Calculated properties

Task: estimate the HSE06 result for Na2LiN9 in No. 12 (remark: doubtful: it includes the strain energy of another functional's geometry).
Answer: energy of mixing from LiN3 and NaN3 in the C2/m structure 7.558 meV/atom

Q: What does GW (G0W0@r²SCAN) give for Al4C2SSe in No. 82 (sheared by +1.8% between the [100] and [001] axes)?
A: The calculated smallest direct gap is 2.438 eV.

Task: estimate the HSE06 result for cubic perovskite SrFeO3 in Pm-3m (-1.5% biaxial strain in the (110) plane) (remark: without LO-TO splitting).
Answer: top optical phonon 573 cm-1
When unstrained SrFeO3 (cubic perovskite, Pm-3m) is measured, the highest zone-centre phonon is 559 cm⁻¹ (300 K, far-infrared ellipsometry).

Task: estimate the optB88-vdW result for Li2In2SeS3 in C2 (remark: doubtful: it includes the strain energy of another functional's geometry).
Answer: energy of formation -1.04 eV/atom